Q: What does HSE give for Ga₄InP₃As₂ in Imm2?
A: The enthalpy of formation is -0.45 eV per atom.

Q: What does GGA-PBEsol give for CdPb₅S₆ in P3̄m1?
A: The enthalpy of formation is -0.55 eV per atom.

Q: What does GGA-PBEsol give for Rh3ReAs4 in Pm?
A: The atomic volume is 15.4 Å³ per atom.

Task: estimate the r²SCAN result for Sn₃PO₄F₃ in R3.
Answer: lattice constant a 11.96 angstrom and length of lattice vector c 4.641 angstrom
When it is measured, a = 11.87, c = 4.69 Å (diffraction).

Q: What does HSE give for the (001) surface of Pb3SeTe2 in Immm (13.4 Å film)?
A: The calculated smallest direct gap is 1.031 eV.

Task: estimate the r2SCAN+D3(BJ) result for a sheet of BiSbSeTe2 in Cm (1 layer).
Answer: conduction-band effective mass 0.11 m₀

Task: estimate the HSE result for neutral Vac_O (site 2 of 2) in AlV₂ScO₆ in R3 (supercell size: 40 atoms).
Answer: N(E) within ~0.4 eV of E_F 0.032 states/eV per atom, electron spin polarization in an energy window around E_F 99.98 %, net μ_spin per cell 16 Bohr magnetons and maximum local spin moment 2.102 Bohr magnetons

Q: What does HISS give for Sn₂GeSi₂ in C2/m (remark: doubtful)?
A: The N(E) within ~0.4 eV of E_F is 0.075 states/eV per atom.

Q: What does r2SCAN+D3(BJ)-ATM give for α-P3N5 in C2/c?
A: The calculated widest gap in the density of states around E_F is 4.167 eV and the calculated energy gap between occupied and unoccupied states is 4.167 eV.
When P3N5 (amorphous) is measured, the optical gap is 5.1 eV (film, approximate value).

Q: What does r²SCAN give for the (010) surface of TaRu3Co2Al4 in Amm2 (6.3 Å film)?
A: The N(E) within ~0.2 eV of E_F is 0.543 states/eV per atom, the electron spin polarization in an energy window around E_F is 3.26 % and the maximum local spin moment is 1.380 Bohr magnetons.

Q: What does r²SCAN give for Sc_Ca in Al₂Pt₃Ca in P6/mmm (doped with 25% scandium)?
A: The lattice constant a is 5.547 angstrom, the length of lattice vector c is 3.965 angstrom, the ⟨d_NN⟩ (dopant site, 18-fold coordination) is 3.415 angstrom and the relative change in volume per atom is -0.038 %.

Q: What does HSE give for a neutral Li interstitial in Li2MnTeO6 in C2 (30-atom cell)?
A: The calculated widest gap in the density of states around E_F is 1.419 eV, the calculated energy gap between occupied and unoccupied states is 1.252 eV, the net μ_spin per cell is 8 Bohr magnetons and the maximum local spin moment is 2.727 Bohr magnetons.